Formula & Space group & Case & lab value & Theory & Remark & Volume per atom [A^3/atom] \\
\hline
Pt6Cu2Zn & Fmmm, No. 69 & - & - & HSE12s & - & 14.2 \\
magnesium tetraboride (MgB4) & Pnma, No. 62 & +1.2% biaxial strain in the (001) plane & unstrained MgB4 (Pnma): volume = 9.04 Å³/atom (diffraction) & PET-OMat-S (machine-learned potential) & - & 9.1 \\
Mg7Sn & P-6m2, No. 187 & - & - & DFT-LDA & - & 21.7 \\
FeTi2Ga2 & P4/mbm, No. 127 & -3% biaxial strain in the (001) plane & - & r²SCAN & doubtful & 14.8 \\
double perovskite barium manganese tungstate & - & - & - & PET-OMat-S (machine-learned potential) & not the ground state & 14.5 \\
Ta7Mo & R-3m, No. 166 & +3.6% uniaxial strain along [1-100] & - & PET-OMat-S (machine-learned potential) & - & 18.1 \\
MnCoZn2 & I4/mmm, No. 139 & at 3 GPa & - & r²SCAN & - & 12.5 \\
CaMgNi4 & F-43m & - & - & r2SCAN-L & - & 14.1 \\
RbHg2ScTe4 & I222, No. 23 & - & - & GGA-PBEsol & - & 37.0 \\
In5P2As3 & I-4m2 & -0.8% biaxial strain in the (110) plane & - & HSE & - & 27.0 \\
CsRbOsO4 & I-4, No. 82 & - & - & SOGGA11-X & - & 27.5 \\
PbSn2Se3 & Immm, No. 71 & +2.25% biaxial strain in the (001) plane & - & PET-OMat-S (machine-learned potential) & - & 29.3 \\
Ga2B2N3As & R3m, No. 160 & - & - & PET-OMAD-S (machine-learned potential) & - & 10.6 \\
V3Pb & Cmcm, No. 63 & - & V3Pb (Pm-3n): volume = 15.04 Å³/atom (diffraction) & PET-OMAD-S (machine-learned potential) & - & 15.6 \\
Al13C2 & R-3m, No. 166 & - & - & HSE & - & 20.6 \\
NbTiMoS6 & P3m1, No. 156 & - & - & GFN1-xTB (tight binding) & doubtful: it relaxed to a cell whose proportions differ from the given one's by over 8% & 16.7 \\
Mg2LaPt & Cmcm & - & - & BEEF-vdW & - & 24.0 \\
Ga5Al3As8 & Cm, No. 8 & at 8 GPa & - & GFN1-xTB (tight binding) & - & 20.9 \\
carbon diselenide (CSe2) & P42/mnm, No. 136 & at 2 GPa & - & HSE06+D3 & - & 26.4 \\
C3H5N3O8 & Cmc21, No. 36 & at 8 GPa & C3H5N3O8 (Cmc21) at ambient pressure: volume = 10.48 Å³/atom (293 K, diffraction) & vdW-DF3-opt2 & - & 8.0 \\
Y3PbC & Pm-3m & -1.6% biaxial strain in the (110) plane & - & TM & - & 22.7 \\
Sb3Te2S2 & C2/m, No. 12 & - & - & GGA-PBEsol & doubtful & 27.9 \\
BaNbSb2 & R-3m & - & - & GGA-PBEsol & - & 28.7 \\
Pd2Pt7AuAg & Cm & +0.5% biaxial strain in the (010) plane & - & GGA-PBEsol & - & 15.2 \\